Calculated properties

Crystal & Space group & System & Method & VBM depth below vacuum [eV] & experiment \\
\hline
CdCa$_3$O$_4$(1 1 0) & P4/mmm & 4.8 Å thick film & DFT-PBE & 3.7 & - \\
defect stannite zinc gallium sulfide(1 0 1) & - & 18.6 Å thick film & HSE06+D4 & 7.0 & - \\
Al$_2$GaP$_3$(11-20) & P3m1 & 7.7 Å thick film & DFT-PBEsol & 5.6 & - \\
AlAs & - & (110) film, about 14 Å thick, with Sb for the outermost As & DFT (r2SCAN) & 4.9 & - \\
cadmium dichloride & - & Br atom occupying a Cl lattice site (Br$_\text{Cl}$) in a sheet, on 1 of 24 sublattice sites & rev-vdW-DF2 & 8.0 & - \\
beta-tritin tetranitride(0001) & - & 3.4 Å thick film & DFT-PBE & 6.3 & Sn3N4 (Fd-3m): ionisation energy = 5.9 eV (film) \\
ordered Hf$_{0.5}$Ti$_{0.5}$O$_2$(0 1 0) & P2$_1$2$_1$2 & 10.1 Å thick film & vdW-DF-cx & 6.6 & - \\
BiSbTe$_3$ & P2$_1$/m & ultrathin sheet, 2-layer slab & r2SCAN+D3(BJ) & 4.9 & - \\
V$_2$LuYO$_8$(1 0 0) & I-4m2 & 3.6 Å thick film & DFT-PBE & 7.0 & - \\
ordered GaP$_{0.5}$Sb$_{0.5}$(11-20) & P3m1 & 4.1 Å thick film & PBE+D3 & 5.3 & - \\
Mg2CdZnO4 & R-3m & (11-20) surface, 7.7 Å film & PBE+D3(BJ) & 4.6 & - \\
TiO2 & Pnma & (010) surface, 9.4 Å film & DFT-PBE & 7.3 & TiO2 (anatase, I41/amd): ionisation energy = 7.3 eV (valence band maximum relative to vacuum) \\